Simulation summary

With r²SCAN, we obtain for ZrHf3C2N2 in I4/mmm, No. 139 a lattice parameter along the a axis of 4.593 Å, a lattice constant c of 9.177 Å, a crystal density of 11.64 g/cm3, an average nearest-neighbor distance ⟨d_NN⟩ of 2.286 Å, a shortest C–X distance (X in the first shell) of 2.271 Å and a maximum first-shell bond length around carbon of 2.318 Å. With PBE+U, we obtain for MoCoBa4O8 in Cmmm, No. 65 a lattice parameter along the a axis of 5.808 Å, a lattice parameter b of 13.31 Å and a lattice constant c of 5.813 Å. Calculations on Mn10ErP2 in Immm, No. 71 with PBE yield a lattice parameter along the a axis of 4.644 Å, a lattice parameter b of 8.001 Å and a lattice constant c of 8.411 Å. Calculations on MnFe2Cu2In in Cmc21 with PBE yield a lattice parameter along the a axis of 4.721 Å, a lattice parameter b of 8.780 Å and a lattice constant c of 8.103 Å. Calculations on CoNi2Si6 in Immm (+3% biaxial strain in the (001) plane) with PBEsol yield a lattice parameter along the a axis of 3.893 Å, a lattice parameter b of 5.510 Å, a lattice constant c of 11.09 Å, a crystal density of 4.814 g/cm3, an average nearest-neighbor distance ⟨d_NN⟩ of 2.319 Å and a shortest Si–X distance (X in the first shell) of 2.306 Å. Calculations on NbW2MoC4 in Pmm2, No. 25 (at 5 GPa) with r²SCAN yield a lattice parameter along the a axis of 2.924 Å, a lattice parameter b of 5.673 Å, a lattice constant c of 5.092 Å, a crystal density of 11.89 g/cm3, an average nearest-neighbor distance ⟨d_NN⟩ of 2.181 Å and a Mo-site bond length averaged over the 6 nearest neighbours of 2.198 Å. Calculations on LaTaSe4 in Cmc21 (at 1.5 GPa) with r²SCAN yield a lattice parameter along the a axis of 5.039 Å, a lattice parameter b of 17.47 Å, a lattice constant c of 7.029 Å, a crystal density of 6.824 g/cm3, an average nearest-neighbor distance ⟨d_NN⟩ of 2.586 Å and a shortest Ta–X distance (X in the first shell) of 2.403 Å. Calculations on BaTeSe in Fmmm, No. 69 (-1% equibiaxial strain in (010)) with PBEsol yield a lattice parameter along the a axis of 8.699 Å, a lattice parameter b of 9.614 Å, a lattice constant c of 9.644 Å, a crystal density of 5.664 g/cm3, an average nearest-neighbor distance ⟨d_NN⟩ of 2.866 Å and a shortest Te–X distance (X in the first shell) of 2.750 Å. Calculations on Ga2ScInO6 in R3 with PBEsol yield a lattice parameter along the a axis of 5.186 Å, a lattice constant c of 14.02 Å, a crystal density of 6.030 g/cm3, an average nearest-neighbor distance ⟨d_NN⟩ of 1.976 Å, a shortest Ga–X distance (X in the first shell) of 1.947 Å and a maximum first-shell bond length around gallium of 2.070 Å. With PBEsol, we obtain for In3NPAs in Imm2, No. 44 a lattice parameter along the a axis of 4.010 Å, a lattice parameter b of 4.014 Å, a lattice constant c of 16.74 Å, a crystal density of 5.724 g/cm3, an average nearest-neighbor distance ⟨d_NN⟩ of 2.398 Å and a shortest As–X distance (X in the first shell) of 2.578 Å. With PBEsol, we obtain for wurtzite GaSb in P63mc (at 1 GPa) a lattice parameter along the a axis of 4.279 Å, a lattice constant c of 7.052 Å, a crystal density of 5.687 g/cm3, an average nearest-neighbor distance ⟨d_NN⟩ of 2.625 Å, a shortest Sb–X distance (X in the first shell) of 2.625 Å and a maximum first-shell bond length around antimony of 2.637 Å. Experimentally, GaSb (zincblende, F-43m) at ambient pressure has a density of 5.6 g/cm³ (300 K). With PBEsol, we obtain for rhombohedral Sb in R-3m (at 3 GPa) a lattice parameter along the a axis of 4.265 Å, a lattice constant c of 10.70 Å, a crystal density of 7.195 g/cm3, an average nearest-neighbor distance ⟨d_NN⟩ of 2.916 Å, a shortest Sb–X distance (X in the first shell) of 2.916 Å and a maximum first-shell bond length around antimony of 2.916 Å. Experiment gives Sb (R-3m) at ambient pressure a = 4.337, c = 11.105 Å (diffraction). Experiment gives Sb (hexagonal, R-3m) at ambient pressure a density of 6.684 g/cm³ (298 K). With PBEsol, we obtain for Zr2Pb3Te7 in I4/mmm, No. 139 a lattice parameter along the a axis of 5.504 Å, a crystal density of 7.205 g/cm3 and an average nearest-neighbor distance ⟨d_NN⟩ of 2.920 Å. Calculations on Sr4CrTaO8 in Cmmm with PBE+U yield a lattice parameter along the a axis of 5.614 Å, a lattice parameter b of 12.77 Å and a lattice constant c of 5.608 Å. Calculations on a sheet of HfZrSe4 (+1.2% uniaxial strain in its plane, at right angles to a shortest lattice vector) with PBEsol yield a lattice parameter along the a axis of 3.721 Å, a lattice parameter b of 6.520 Å, an average nearest-neighbor distance ⟨d_NN⟩ of 2.664 Å, a thickness t measured between outermost atomic centres of 3.138 Å, a shortest Hf–X distance (X in the first shell) of 2.661 Å and a maximum first-shell bond length around hafnium of 2.665 Å. Calculations on NbLiO3 in C2/m, No. 12 (-0.75% equibiaxial strain in (010)) with PBE yield a lattice parameter along the a axis of 5.052 Å, a lattice parameter b of 9.788 Å, a lattice constant c of 5.116 Å, a crystal density of 3.937 g/cm3, an average nearest-neighbor distance ⟨d_NN⟩ of 1.973 Å and a shortest O–X distance (X in the first shell) of 1.946 Å. When unstrained NbLiO3 (R3c) is measured, the density is 4.7 g/cm³ (single crystal, Li-deficient). Calculations on Al2Cu5Ag in R-3m, No. 166 with PBEsol yield a lattice parameter along the a axis of 4.165 Å, a lattice constant c of 20.51 Å, a crystal density of 7.753 g/cm3 and an average nearest-neighbor distance ⟨d_NN⟩ of 2.489 Å. With PBE+D3(BJ), we obtain for ReMoW2Te8 in Pm, No. 6 (+1.6% uniaxial strain parallel to [100]) a lattice parameter along the a axis of 6.396 Å, a lattice parameter b of 3.434 Å, a lattice constant c of 13.53 Å, a crystal density of 9.381 g/cm3, an average nearest-neighbor distance ⟨d_NN⟩ of 2.720 Å and a shortest W–X distance (X in the first shell) of 2.706 Å. With PBEsol, we obtain for TiVO4 in Cmmm a lattice parameter along the a axis of 6.441 Å, a lattice parameter b of 6.502 Å, a lattice constant c of 2.877 Å, a crystal density of 4.488 g/cm3, an average nearest-neighbor distance ⟨d_NN⟩ of 1.920 Å and a shortest V–X distance (X in the first shell) of 1.911 Å. With r²SCAN, we obtain for PdPtGeSi in Pm, No. 6 (+0.8% uniaxial strain parallel to [100]) a lattice parameter along the a axis of 5.718 Å, a lattice parameter b of 3.585 Å, a lattice constant c of 6.123 Å, a crystal density of 10.64 g/cm3, an average nearest-neighbor distance ⟨d_NN⟩ of 2.449 Å and a shortest Ge–X distance (X in the first shell) of 2.497 Å. With PBE, we obtain for Nb2CN in Pmm2 (+2% biaxial strain in the (100) plane) a lattice parameter along the a axis of 2.852 Å, a lattice parameter b of 3.075 Å, a lattice constant c of 5.307 Å, a crystal density of 7.559 g/cm3, an average nearest-neighbor distance ⟨d_NN⟩ of 2.264 Å and a shortest N–X distance (X in the first shell) of 2.273 Å. With PBE+U, we obtain for Al3CoGd8 in P6_3mc, No. 186 a lattice parameter along the a axis of 10.38 Å and a lattice constant c of 6.883 Å. With PBEsol, we obtain for CuAu-ordered GaInSb2 a lattice parameter along the a axis of 4.463 Å, a lattice constant c of 6.334 Å, a crystal density of 5.633 g/cm3, an average nearest-neighbor distance ⟨d_NN⟩ of 2.706 Å, a shortest Ga–X distance (X in the first shell) of 2.675 Å and a maximum first-shell bond length around gallium of 2.675 Å. Calculations on TaV2HfSi4 in Pmmm (at 4 GPa) with PBEsol yield a lattice parameter along the a axis of 3.451 Å, a lattice parameter b of 4.339 Å, a lattice constant c of 7.547 Å, a crystal density of 8.430 g/cm3, an average nearest-neighbor distance ⟨d_NN⟩ of 2.546 Å and a Hf-site bond length averaged over the 12 nearest neighbours of 2.748 Å. With PBE, we obtain for Dy2Co7BC2 in P6/mmm a lattice parameter along the a axis of 4.975 Å and a lattice constant c of 12.65 Å. With PBEsol, we obtain for CoBiO3 in R3c, No. 161 (+1% equibiaxial strain in (0001)) a lattice parameter along the a axis of 5.460 Å, a lattice constant c of 12.72 Å, a crystal density of 9.580 g/cm3, an average nearest-neighbor distance ⟨d_NN⟩ of 2.020 Å, a shortest Co–X distance (X in the first shell) of 1.933 Å and a maximum first-shell bond length around cobalt of 1.961 Å. With PBEsol, we obtain for Ge2SiN4 in Cc (at 4 GPa) a lattice parameter along the a axis of 6.691 Å, a lattice parameter b of 9.398 Å, a lattice constant c of 5.755 Å, a crystal density of 5.167 g/cm3, an average nearest-neighbor distance ⟨d_NN⟩ of 1.774 Å and a shortest Ge–X distance (X in the first shell) of 1.814 Å. With PBEsol, we obtain for TaVO4 in Cmmm, No. 65 (at 20 GPa) a lattice parameter along the a axis of 6.407 Å, a lattice parameter b of 6.478 Å, a lattice constant c of 2.926 Å, a crystal density of 8.091 g/cm3, an average nearest-neighbor distance ⟨d_NN⟩ of 1.925 Å and a shortest Ta–X distance (X in the first shell) of 1.945 Å. With PBEsol, we obtain for CuAlNBr in I212121 (+0.8% biaxial strain in the (001) plane) a lattice parameter along the a axis of 4.875 Å, a lattice parameter b of 4.933 Å, a lattice constant c of 10.88 Å, a crystal density of 4.684 g/cm3, an average nearest-neighbor distance ⟨d_NN⟩ of 2.023 Å and a shortest N–X distance (X in the first shell) of 1.835 Å. With PBEsol, we obtain for Zn3O2Se in P-6m2, No. 187 (at 5 GPa) a lattice parameter along the a axis of 3.412 Å, a lattice constant c of 16.91 Å, a crystal density of 5.985 g/cm3, an average nearest-neighbor distance ⟨d_NN⟩ of 2.055 Å and a mean first-shell distance at the Zn site of 2.025 Å. With PBE, we obtain for VBiSr2O6 in I4/m, No. 87 a lattice parameter along the a axis of 5.783 Å, a lattice constant c of 8.437 Å, a crystal density of 6.252 g/cm3 and an average nearest-neighbor distance ⟨d_NN⟩ of 2.081 Å. Calculations on CuSbTe2 in R3m, No. 160 with r²SCAN yield a lattice parameter along the a axis of 4.335 Å, a lattice constant c of 23.34 Å, a crystal density of 5.777 g/cm3 and an average nearest-neighbor distance ⟨d_NN⟩ of 2.675 Å.